Calculated properties

- tetragonal zinc fluoride, under biaxial strain of +3% in the (001) plane: GW (G0W0@PBE) calculated VBM–CBM gap 7.0 eV; vs measured: unstrained ZnF2 (P42/mnm): band gap = 7.0 eV
- zincite (zinc oxide), under biaxial strain of -1% in the (0001) plane: r2SCAN me* 0.19 m_e; vs measured: unstrained ZnO (P63mc): electron mass = 0.286 m_e (cyclotron mass at 117 meV photon energy, cyclotron resonance)
- alpha-lithium gallate, in the LiRhO2 lattice: GW (G0W0@PBE) calculated VBM–CBM gap 4.9 eV; vs measured: unstrained LiGaO2 (Pna21): band gap = 5.6 eV (powder, optical band gap)
- zinc-blende aluminum phosphide (F-43m): GFN1-xTB (tight binding) volume 21 Å3/atom
- zircon-type LuVO4 (I41/amd): PBEsol volumetric mass density 6.319 g/cm^3, ⟨dNN⟩ 1.798 Å, lattice parameter along the a axis 7.018 Å, unit-cell edge length c 6.187 Å, mean distance between the vanadium site and the 4 closest atoms 1.709 Å; vs measured: density = 6.23 g/cm³ (zircon type), a = 7.026, c = 6.231 Å (zircon)
- rock-salt SrTe (Fm-3m), +2.4% biaxial strain in the (111) plane: LDA strain-induced change in total energy 6.462 meV per atom, mean biaxial stress (tension positive) 1.370 GPa
- CuPt-ordered InAlP2 (R3m): PBEsol on HSE06 bands with spin–orbit coupling mean mobility of electrons over crystal directions at 300 K 301.7 cm2/V·s, ab-plane electron mobility μe at T = 300 K 278.5 cm2/V·s, c-axis component of the electron mobility tensor at 300 K 348.0 cm2/V·s, hole mobility μh at 300 K (averaged over directions) 167.8 cm2/V·s, hole mobility in the ab plane at 300 K 221.9 cm2/V·s, μh along c at 300 K 59.69 cm2/V·s; vs measured: Al0.5In0.5P (alloy, F-43m): electron mobility = 400 cm²/(V s) (1e+17 carriers per cm³, 300 K, n-type, Se-doped)
- magnesium germanium nitride (P3m1), under biaxial strain of +1.6% in the (0001) plane: PET-MAD-S 1.6 (machine-learned potential) volume 12 Å3/atom